Calculated properties

[DFT (r2SCAN)] NiAs-type magnesium selenide in P63/mmc, #194: modulus of rigidity = 37.4 GPa, Young's modulus of elasticity = 94.5 GPa, Poisson ratio = 0.26, crystallographic density Dx = 4.17 g/cm³, bulk modulus B = 66.1 GPa, elastic anisotropy (universal index) = 0.33 [expt.: MgSe (Fm-3m): bulk modulus 62.8 GPa (powder, energy-dispersive X-ray diffraction under pressure); MgSe (rock salt, Fm-3m): density 4.2 g/cm³]